* Li2PdO2 (Immm), uniaxial strain ε = -2.25% along [010]: GGA-PBE volume 11 Å³ per atom [observed: unstrained Li2PdO2 (Immm): volume = 10.41 Å³/atom (diffraction)]